[WC] Cu3Au-type PdCu3 (remark: doubtful): mean Fermi velocity ⟨vF⟩ = 6.911 10⁵ m/s
[PBE+D3(BJ)] Hf2P3I3 (Pm), +1.6% biaxial strain in the (001) plane, other dimensions held: mean nearest-neighbour (NN) spacing = 2.628 Å, distance from hafnium to the closest atom in its first coordination shell = 2.519 Å, longest center-to-vertex distance in the Hf coordination polyhedron = 2.572 Å
[r2SCAN] YAsSe2Te2 (P-6m2) (remark: doubtful): electronic DOS in a window of about ±0.2 eV centered on the Fermi energy = 0.605 states/eV per atom
[r2SCAN+rVV10] Au3Ag4In5 (Cm) (remark: doubtful: it includes the strain energy of another functional's geometry): E_form = -0.09 eV per atom
[PBE] Li6NCl3 (I4/m), on the lattice of Li6NBr3: mean nearest-neighbour (NN) spacing = 2.160 Å, d_avg (Cl site to first-shell neighbours) = 2.714 Å
[PBEsol] ordered TiTa1.5Nb0.5N3 (P-6m2): E_form = -1.47 eV per atom
[PBEsol+D3(BJ)] InBAsSb (R3m): E_form = 0.25 eV per atom
[PBE] AlB2P3 (P3m1), -0.5% uniaxial strain along [0001]: mean atomic volume = 14.5 A^3/atom
[HSE06@PBE] ordered Na0.75Li0.25S (P-3m1), -2.4% biaxial strain in the (0001) plane: calculated minimum vertical band gap = 2.280 eV
[LDA] R8 Ge (R-3), +2.4% biaxial strain in the (0001) plane (remark: doubtful: the average over energy may be far from the value at the Fermi level itself, and can even change the other way): electronic DOS in a window of about ±0.2 eV centered on the Fermi energy = 0.161 states/eV per atom
[PBE] BiInGa2O6 (R-3), R-3 order with 0% unlike pairs: calculated density = 6.785 g/cm³, mean nearest-neighbour (NN) spacing = 2.017 Å, a-axis length = 5.268 Å, cell length c = 34.17 Å
[GFN1-xTB (tight binding)] ordered Sn0.125Si0.375Ge0.5 (P-43m), +1% biaxial strain in the (001) plane (remark: without LO-TO splitting): ω_max(Γ) = 328 cm-1
[PBEsol] DyPtBi (F-43m): a-axis length = 6.663 Å, calculated density = 12.72 g/cm³, mean nearest-neighbour (NN) spacing = 2.885 Å; vs experiment: a = 6.644 Å (single crystal)
[RPBE] Sn2F3I (Cmcm): calculated minimum vertical band gap = 2.557 eV
[PET-OMat-S+D3(BJ) (machine-learned potential)] TiSiC2 (P3m1) (remark: without LO-TO splitting): ω_max(Γ) = 831 cm-1
[r2SCAN] LaNbSe4 (P-4m2), at 4.5 GPa: electronic DOS in a window of about ±0.2 eV centered on the Fermi energy = 0.244 states/eV per atom
[vdW-DF-C09] MoSe3 (Imma): mean atomic volume = 22.5 A^3/atom
[PBE] PdNi7Si8 (Pm), +1% biaxial strain in the (010) plane: mean atomic volume = 12.6 A^3/atom
[PBEsol] Zr4MoC5 (R-3m): electronic DOS in a window of about ±0.2 eV centered on the Fermi energy = 0.249 states/eV per atom
[GW (G0W0 from PBE)] LiZnP (F-43m), on the lattice of LiZnAs: calculated minimum vertical band gap = 1.954 eV
[PBE] KHTa2O6 (R3) (remark: doubtful): hole effective mass mh* harmonically averaged over directions = 2.232 m_0
[PBE+U] Ba2Ni2VF12 (P-1): net magnetic moment μ = 0.18 μ_B/atom
[PBE] CoCuAl2 (Cmmm) (remark: doubtful): electronic DOS in a window of about ±0.4 eV centered on the Fermi energy = 0.606 states/eV per atom
[PBE0@PBE] Li8GeO6 (R-3): calculated band gap = 6.71 eV